Simulation summary

AK13 gives Ag2SrSnCl6 in R3, #146 a calculated direct band gap of 4.224 eV.
DFT-PBEsol gives delafossite AgInO2 in R-3m, #166 a calculated direct band gap of 1.016 eV. Experiment gives it a smallest direct gap of 3.0 eV (3-layer polytype, powder, diffuse reflectance).
DFT-HSE06 predicts that Ba2SrCaSe4 in P2/m has a calculated direct band gap of 2.821 eV.
DD-r2SCANH predicts that SiBr2Cl in C2/m, #12 (2 GPa) has a calculated direct band gap of 6.982 eV.
DFT-HSE06 gives defect chalcopyrite CdGa2Te4 in I-4, #82 (lattice parameters set to MgGa2Te4 values) a calculated direct band gap of 1.946 eV.
DSH predicts that MgCdO2 in I-42d, #122 has a calculated direct band gap of 3.608 eV.
TASK predicts that Ga2Sc2AlN5 in R3m (at 9 GPa) has a calculated direct band gap of 2.224 eV.
DFT-HSE06 predicts that MgZnTe2 in R3m, #160 has a calculated direct band gap of 2.285 eV.
GW (G0W0@HSE06) gives InCdGaF6 in P312 a calculated direct band gap of 6.210 eV.
r2SCAN0 predicts that CaAg2SnTe4 in I-42m, #121 has a calculated direct band gap of 2.162 eV.
DFT-HSE06 predicts that beta-Y2Si2O7 (ε_biax = -2% in the (001) plane) has a calculated direct band gap of 6.792 eV.
DFT-PBEsol predicts that MgAgInSe3 in Cm, #8 has a calculated direct band gap of 0.187 eV.